At the GGA-PBEsol level, PmLuO3 (space group Cm) (remark: 4f levels left out) shows a calculated VBM–CBM gap of 3.60 eV.

According to HSE06, cubic perovskite AgZnF₃ has a calculated VBM–CBM gap of 3.82 eV.

According to GGA-PBE, PrH2 (space group Fm-3m) (remark: 4f levels left out) has a calculated VBM–CBM gap of 0.00 eV.

According to HSE06, (P₃N₃Br₆)(Br₂) (space group P1, #1) has a calculated VBM–CBM gap of 3.72 eV.

According to HSE06, lanthanum zinc titanate (space group P2₁/c, #14) has a calculated VBM–CBM gap of 4.69 eV. As measured, it has a band gap of 3.9 eV (powder, diffuse reflectance).

At the r²SCAN+rVV10 level, Tl₂HgCl₄ (space group P4/mmm, #123) shows a calculated VBM–CBM gap of 1.87 eV.

According to DD-r²SCANH with spin-orbit coupling, CDP (space group Fdd2, #43) has a calculated VBM–CBM gap of 9.69 eV.

At the r²SCAN+rVV10 level, K2Cu2TiS4 (space group P42/mcm) shows a calculated VBM–CBM gap of 1.79 eV. Measurements on K2Cu2TiS4 (P42/mcm) find a band gap of 2.04 eV (optical absorption).

According to HSE06, AgCu(CN)2 (space group R-3m) has a calculated VBM–CBM gap of 3.89 eV.

At the HSE06 level, zinc titanium nitride (space group P3m1, #156) shows a calculated VBM–CBM gap of 2.15 eV.

According to r²SCAN0, Fr2NaLaCl6 (space group P-3m1) has a calculated VBM–CBM gap of 7.24 eV.

At the HSE06 level, anti-Ruddlesden–Popper Ca₄As₂O (space group I4/mmm, #139) shows a calculated VBM–CBM gap of 1.94 eV.

At the r²SCAN level, SrAg₄In (space group P-6m2, #187) shows a calculated VBM–CBM gap of 0.00 eV.

According to HSE06, Li₇N₂F (space group P-3m1, #164) has a calculated VBM–CBM gap of 2.73 eV.

At the r²SCAN level, K₃Ru₂O₈ (space group R-3m, #166) shows a calculated VBM–CBM gap of 0.00 eV.

At the HSE06 level, Cs₄Ge₉ (space group I4mm, #107) shows a calculated VBM–CBM gap of 2.06 eV.